DFT-PBEsol gives Pt6FeMn (space group P4/mmm, #123) a density of states within about 0.2 eV of the Fermi level of 0.841 states/eV per atom, a spin polarisation near the Fermi level of 2.26 % and a largest spin moment on one atom of 3.690 μB.
DFT-PBEsol gives Zr2N (space group P42/mnm, #136) (at p = 4 GPa) a density of states within about 0.2 eV of the Fermi level of 0.529 states/eV per atom.
DFT (LDA) gives Al3InSb4 (space group Pmm2, #25) (in the unit cell of GaAl3Sb4) a density of states within about 0.2 eV of the Fermi level of 0.628 states/eV per atom.
DFT-PBEsol predicts that CaO3 (space group Pmm2) has a density of states within about 0.2 eV of the Fermi level of 0.272 states/eV per atom and a mean Fermi velocity of 5.667 10⁵ m/s.
DFT-PBE predicts that PdNiGeSi (space group Pm, #6) (in the unit cell of PtPdGeSi) has a density of states within about 0.2 eV of the Fermi level of 0.338 states/eV per atom.
DFT-PBE predicts that an ultrathin sheet of V3GeSe8 (biaxial in-plane strain ε = +4.8%) has a density of states within about 0.2 eV of the Fermi level of 0.644 states/eV per atom, a spin polarisation near the Fermi level of 22.16 %, a largest spin moment on one atom of 0.921 μB, an energy relative to the unstrained cell of 33.45 meV/atom and a mean in-plane stress, positive in tension of 2.862 N/m.
DFT-PBE predicts that Al4CuNiPt2 (space group Amm2, #38) has a density of states within about 0.2 eV of the Fermi level of 0.291 states/eV per atom.
DFT-r2SCAN gives CoMnRuSi (space group F-43m, #216) a density of states within about 0.2 eV of the Fermi level of 0.444 states/eV per atom, a mean Fermi velocity of 1.866 10⁵ m/s, a spin polarisation near the Fermi level of 85.20 % and a largest spin moment on one atom of 3.102 μB.
WC gives Al2In2NAs3 (space group Pm, #6) (-2.4% uniaxial deformation along [100]) a density of states within about 0.2 eV of the Fermi level of 0.083 states/eV per atom, an energy relative to the unstrained cell of 2.052 meV/atom and a uniaxial stress, positive in tension of -1.216 GPa.
PBE+D3(BJ) gives BiAuAsBr (space group R3m, #160) (uniaxially strained by +1.6% along [1-100], zero transverse strain) a density of states within about 0.2 eV of the Fermi level of 0.118 states/eV per atom, an energy relative to the unstrained cell of 1.576 meV/atom and a uniaxial stress, positive in tension of 1.191 GPa.
DFT-PBEsol predicts that NbZn (space group P4/mmm) has a density of states within about 0.2 eV of the Fermi level of 0.473 states/eV per atom, a mean Fermi velocity of 6.102 10⁵ m/s, a shear modulus (Hill average) of 70.54 GPa, a Young's modulus (Hill average) of 184.8 GPa, an elastic constant C11 of 254.2 GPa and an elastic constant C12 of 113.4 GPa.
BLYP predicts that Ti3Hf (space group P4/mmm, #123) (shear strain of +6.75% between the [110] and [001] directions) has a density of states within about 0.2 eV of the Fermi level of 1.847 states/eV per atom, an energy relative to the unstrained cell of 13.33 meV/atom and a shear stress of 3.268 GPa.
DFT-PBE predicts that TaCd2 (space group Cmmm) has a density of states within about 0.2 eV of the Fermi level of 0.400 states/eV per atom.
optB86b-vdW gives Sc2GaAl (space group Cmmm) (+1.6% biaxial strain in the (100) plane) a density of states within about 0.2 eV of the Fermi level of 0.659 states/eV per atom and a mean Fermi velocity of 3.067 10⁵ m/s.
DFT-PBEsol predicts that fct PtCo has a density of states within about 0.2 eV of the Fermi level of 1.096 states/eV per atom, a mean Fermi velocity of 3.922 10⁵ m/s, a spin polarisation near the Fermi level of -63.68 % and a largest spin moment on one atom of 1.935 μB. Experimentally, it has an ordered moment of 1.7 μB (for Co, on a powder).
DFT-PBEsol gives NbHfS4 (space group I-4m2, #119) (at p = 5 GPa) a density of states within about 0.2 eV of the Fermi level of 0.340 states/eV per atom.